Within SCAN, SnPbSi2O8 [Imm2] (at 5 GPa) is found to have a theoretical smallest direct gap of 1.890 eV.
Sb2SeTe2 [C2/m] was studied in PET-OMat-S+D3(BJ) (machine-learned potential), where its lowest optical phonon at the zone centre (negative if imaginary) equals 29.84 cm⁻¹.
Within AM05, Hf2N6TaZr3 [P3m1] is found to have a density of states within about 0.4 eV of the Fermi level of 0.280 states/eV per atom.
Within DFT-PBE, Al2As5Ga5P2 [R3m] (uniaxial [1-100] strain of +3%, laterally clamped) is found to have an energy relative to the unstrained cell of 7.716 meV/atom and a uniaxial stress, positive in tension of 3.658 GPa.
ordered Ga0.5Al0.5N [Pm] (under biaxial strain of -2.4% in the (010) plane) was studied in DFT-PBEsol, where its longest distance from Ga to its first shell of neighbours equals 1.933 Å and its strain normal to the (010) plane equals 1.750 %.
Within DFT-HSE06, a two-dimensional crystal of S5Sc2Sn2 is found to have a theoretical band gap of 0.60 eV.
Within PW91, rock-salt LaP (remark: doubtful) is found to have a density of states within about 0.2 eV of the Fermi level of 0.081 states/eV per atom.
BiGeMgP [R3m] was studied in vdW-DF-cx (remark: doubtful: it includes the strain energy of another functional's geometry), where its energy of formation equals 0.01 eV per atom.
Within DFT-r2SCAN, Pb2SnSe3 [P-3m1] (at 2 GPa) is found to have a volume of 27.7 Å³ per atom.
SrPbZr2O6 [Pmm2] was studied in DFT-PBE (remark: doubtful), where its hole mass (harmonic mean over directions) equals 1.911 m_e.
Al7Co4Cu3 [P3m1] was studied in DFT-PBEsol, where its theoretical band gap equals 0.00 eV.
Cl8ScV [P2] (same cell size and shape as ScNbCl8) was studied in PBE+D3(BJ), where its theoretical band gap equals 0.50 eV.
Within DFT-PBEsol, RbHgSe [Cmcm] (remark: doubtful: it includes the strain energy of another functional's geometry) is found to have an energy of formation of -0.39 eV per atom.
Within DFT-PBE, ordered Ga0.5Al0.5As [P3m1] (remark: doubtful: it includes the strain energy of another functional's geometry) is found to have an energy of formation of -0.40 eV per atom.
Within PET-OMat-S (machine-learned potential), Ag6Mg [I4/mmm] (+0.5% strain applied along the [100] axis) is found to have a volume of 18.0 Å³ per atom.
When CdGeP2 (I-42d) is measured, the volume is 22.15 Å³/atom (diffraction). Within DFT (LDA), chalcopyrite CdGeP2 [I-42d] is found to have a volume of 21.6 Å³ per atom.
MnCoPtNi5 [Pmmm] (-0.5% biaxial strain in the (001) plane) was studied in DFT-PBE, where its longest distance from Ni to its first shell of neighbours equals 2.606 Å and its strain normal to the (001) plane equals 0.364 %.
ordered Sn0.25Si0.25Ge0.5 [I-42d] (-1% strain applied along the [001] axis) was studied in PET-MAD-S 1.6 (machine-learned potential), where its volume equals 24.6 Å³ per atom.
Within DFT-PBE, Ni6BSi2 [P-62m] is found to have an energy of formation of -0.48 eV per atom.
When Al3Ni (ε, Pnma) is measured, the density is 3.95 g/cm³. Al3Ni [Cmmm] was studied in DFT-PBE, where its density equals 4.069 g/cm³, its mean distance to the nearest neighbour equals 2.626 Å, its lattice constant a equals 5.252 Å, its lattice constant b equals 7.570 Å, its lattice constant c equals 2.867 Å and its mean distance from the Ni site to its 12 nearest neighbours equals 2.724 Å.
ScBN2 [Pna21] was studied in DFT-PBEsol, where its energy of formation equals -1.29 eV per atom.
Within MACE-MPA-0 (machine-learned potential), AuSScTe [R3m] is found to have a volume of 29.5 Å³ per atom.
fluorite-type PtSn2 (under biaxial strain of -0.8% in the (001) plane) was studied in DFT-PBEsol (remark: without LO-TO splitting), where its top optical phonon equals 148 cm⁻¹.
Within PET-OMat-S (machine-learned potential), NiPt [P-6m2] (+3.6% uniaxial strain along [0001]) is found to have a volume of 13.8 Å³ per atom.